NiZnAl4 (I41/amd) by r²SCAN -> imaginary part of the interband dielectric function at 3 eV 29, imaginary part of the interband dielectric function at 5 eV 6.6
La5In2Si2 (Cmce) by r²SCAN -> 5d-projected electron count per La site in the occupied bands 2.1, centre of gravity of the occupied La 5d states with respect to the Fermi energy -1.58 eV, 4f-projected electron count per La site in the occupied bands 0.1, centre of gravity of the occupied La 4f states with respect to the Fermi energy -1.08 eV, 5s-projected electron count per In site in the occupied bands 1.3, centre of gravity of the occupied In 5s states with respect to the Fermi energy -5.18 eV
BaI2·2H2O (C2/c) by r2SCAN + SOC -> magnitude of the valence-band spin splitting 0.00 meV, linear-in-k valence-band spin-splitting parameter 0.00 eV Å, conduction-band spin splitting Δc 0.00 meV, spin-splitting coefficient α for conduction electrons 0.00 eV Å
ZrCuSiAs-type LaMnAsO by r2SCAN shifted to the HSE06 gap -> refractive index n (λ → ∞) 2.89, clamped-ion dielectric permittivity ε(∞) 8.38, RI at 589 nm 3.27, birefringence in the long-wavelength limit 0.277, optical anisotropy Δn (589 nm) 0.275, direct optical absorption onset E_onset at 1 μm⁻¹ 1.77 eV; vs observed: electronic permittivity = 8 (tetragonal, ceramic, 294 K, spectroscopic ellipsometry)